Be3Hg3SeTe5 (P3m1) | MACE-MPA-0 (machine-learned potential) | bulk modulus: 47 GPa
Mo2IrCu2Pt3 (Pmm2, #25) | DFT-PBEsol | lowest optical phonon frequency at Γ (imaginary shown as negative): 54.77 1/cm
HfV2SSe5 (P3m1) | TASK | DOS near EF (about ±0.2 eV): 0.402 states/eV per atom | spin polarisation of the electronic states near the Fermi level: 78.52 % | max. atomic spin moment ms: 1.651 μ_B
Ta4V5 (P-3m1, #164), in the unit cell of Ta4Nb5 | DFT (r2SCAN) | net magnetic moment μ: 0.81 μB/atom
α-AgSbS2 (C2/c), -2.4% biaxial strain in the (100) plane | DFT (r2SCAN) | maximum distance from S to its first-shell neighbors: 2.635 Å | strain perpendicular to the (100) plane: 2.626 %
FeCoPd4Ni10 (C2/m, #12), +1% [010] uniaxial strain | EAM (force field) | mean atomic volume: 12.3 A^3/atom
CdCu4In (F-43m, #216) | r2SCAN+D3(BJ) | DOS near EF (about ±0.2 eV): 0.385 states/eV per atom
CuNiO2 (C2/m, #12) | DFT-PBEsol | avg. NN distance at the Ni site (4 neighbors): 1.933 Å
Ag2CuPS4 (I-42m, #121) | MACE-MPA-0 (machine-learned potential) | bulk modulus: 56 GPa
Cu2Fe5Pd (Imm2) | DFT (r2SCAN) | calculated band gap: 0.00 eV
Zr2B3 (Cmcm, #63), +1% [001] uniaxial strain | HISS | calculated band gap: 0.00 eV
MgYPd (Pnma, #62) | MS1 | mean atomic volume: 21.7 A^3/atom
PdSnS2Te (C2/m, #12) | OFR2 (remark: doubtful: it includes the strain energy of another functional's geometry) | heat of formation: -0.35 eV atom⁻¹
Na2ScBiSe2S2 (P2/m, #10), +0.5% (001) biaxial strain | hybrid DFT (HSE06) | mean atomic volume: 23.7 A^3/atom
CoPdN3 (R3c) | DFT (r2SCAN) | calculated density: 7.187 g/cm^3 | average nearest-neighbor distance: 1.830 Å | a-axis lattice constant: 4.965 Å | lattice parameter c: 13.46 Å | avg. NN distance at the N site (4 neighbors): 2.001 Å
C5H9NO6S (P-1, #2), [001] axis strained by +3%, remaining dimensions unchanged | rVV10 (remark: doubtful) | harmonic mean of the directional hole effective masses: 5.154 m₀
BaZnO2 (P3121, #152), -2.4% (10-10) biaxial strain | hybrid DFT (HSE06) | lattice parameter c: 6.570 Å | calculated density: 5.912 g/cm^3 | average nearest-neighbor distance: 2.098 Å | shortest bond length from Zn to its first coordination sphere: 1.918 Å | maximum distance from Zn to its first-shell neighbors: 2.030 Å | strain perpendicular to the (10-10) plane: 2.497 %; vs observed: unstrained BaZnO2 (hexagonal, distorted low-quartz type, P3121): c = 6.707 Å
TiNb5NiPt (Pmm2, #25) | SevenNet-0 (machine-learned potential) (remark: without LO-TO splitting) | highest optical phonon frequency at Γ: 213 1/cm
Al4B3As7 (Imm2, #44) | DFT (r2SCAN) | calculated band gap: 1.00 eV
α-TeO2 (P41212) | DFT (LDA) | calculated lowest direct bandgap: 3.106 eV; vs observed: smallest direct gap 3.79 eV (alpha-TeO2 (paratellurite), powder, diffuse reflectance spectroscopy)
Pd6Au5Cd (P2/m, #10) | DFT-PBEsol | avg. NN distance at the Cd site (12 neighbors): 2.821 Å
HfNiGe2 (Pmn21, #31), +1.5% (100) biaxial strain | DFT (r2SCAN) | DOS near EF (about ±0.2 eV): 0.394 states/eV per atom | E(ε) − E(0): 3.839 meV/atom | mean biaxial stress (tension positive): 2.659 GPa
In3Al3Sb4As2 (P3m1) | hybrid DFT (HSE06) (remark: doubtful: it includes the strain energy of another functional's geometry) | heat of formation: -0.30 eV atom⁻¹
CaRhAs (P213, #198) | DFT-PBEsol | mean atomic volume: 21.2 A^3/atom